LiCuZnAl2Se2S3 (C2221), As on Se's site
functional: the study of a defect (r2SCAN, against HSE06's band edges)
ΔEf of the defect at midgap under optimal growth conditions for its formation: 0.99 eV

Hf7N (P63/mmc), (10-10) face
functional: r2SCAN
E_surf: 2.0 J/m^2

K4W4O13 (Cmcm)
functional: r2SCAN
B0: 119 GPa

BaZn(BO3)F (P-6)
functional: HSE06
computed E_gap: 5.5 eV
experimental value: optical gap = 5.56 eV (UV cut-off)

Y3SiTe2 (C2/m)
functional: r2SCAN
mass per unit volume: 5.41 g/cm3
decomposition energy ΔEd (compound minus competing phases): -21 meV per atom
cohesion energy: 5.04 eV/atom
density of states at the Fermi level: 0.35 per eV per atom

Li3TaTe4 (P-43m)
functional: r2SCAN+rVV10
enthalpy of formation: -0.7 eV/atom

Ni5PtZn2 (I4/mmm), (100) surface
functional: r2SCAN
WF: 4.5 eV

LaNi2Zn3 (P6/mmm), (10-10) face, non-spin-polarized
functional: r2SCAN
WF: 3.9 eV

CaMg3Cd4Ge8N16 (P1)
functional: HSE06+D3
computed electronic band gap Eg with SOC included: 3.05 eV
mass per unit volume: 5.75 g/cm3
decomposition energy ΔEd (compound minus competing phases): 30 meV per atom

Zn3WO6 (Pa-3)
functional: r2SCAN+rVV10
shear modulus of elasticity: 48 GPa
elastic modulus: 128 GPa

Ga3AsS3 (Pc)
functional: DD-r2SCANH with spin-orbit coupling
DD-r2SCANH minimum direct gap minus fundamental gap: 0.00 eV

Hf2RuPdAs2 (I-42d), (100) face
functional: r2SCAN
E_surf: 1.8 J/m^2

Sc6Cu2O (P21/c), (10-4) face
functional: r2SCAN+rVV10
E_surf: 1.7 J/m^2

LaAgAl3 (I4mm), (100) face
functional: r2SCAN
E_surf: 1.2 J/m^2

Rb2CaSiO4 (I-4), start: r²SCAN
functional: GW (G0W0 from r2SCAN)
computed E_gap: 6.3 eV

CaSn2Te3 (P4/mmm)
functional: r2SCAN
magnetic moment: 0.0 μB per atom